Computed values

Compound & Space group & System & Functional & Remark & Result & experimental value \\
\hline
K2EuGeSe5 & P21/c & - & DFT (LDA) & in its own antiferromagnetic order & magnetization M 0.00 μB/atom & - \\
diamond cubic Si & Fd$\bar{3}$m, No. 227 & - & HSE06+D3 & - & TO(Γ) frequency 543 1/cm; ν$_{LO}$(Γ) 543 1/cm & zone-centre TO phonon = 520 cm⁻¹ (bulk, zero pressure, Raman), zone-centre LO phonon = 525 cm⁻¹ \\
tetragonal LaC2 & I4/mmm & - & DFT-r2SCAN & - & heat of formation -0.30 eV per atom & formation enthalpy = -17 kcal/mol, or -0.246 eV/atom (298 K) \\
CoSb3 & Im-3 & on the r2SCAN structure & r2SCAN with independent particles and HSE06's gap, where absorption reaches 1 per μm & - & calculated E$_{g}$^opt 0.97 eV & band gap = 0.04 eV (skutterudite, p-type, low-temperature quantum oscillations, Shubnikov-de Haas) \\
hcp Mg & P6$_{3}$/mmc, No. 194 & - & DFT-PBE & - & lattice constant a 3.195 Å; c lattice constant 5.190 Å & a = 3.209, c = 5.211 Å (hcp, 298 K) \\
beta-Ti$_{3}$Au & - & - & revTPSS & - & magnetization M 0.00 μB/atom & - \\
AlCl3 & C2/m & - & HSEsol & - & heat of formation -1.71 eV per atom & formation enthalpy = -704 kJ/mol (298 K) \\
cubic ordered Ba$_{0.5}$Sr$_{0.5}$TiO$_{3}$ & Fm$\bar{3}$m, No. 225 & - & r2SCANh & - & calculated electronic band gap 3.05 eV & Ba0.5Sr0.5TiO3 (alloy, Pm-3m): band gap = 3.46 eV (film, optical absorption edge) \\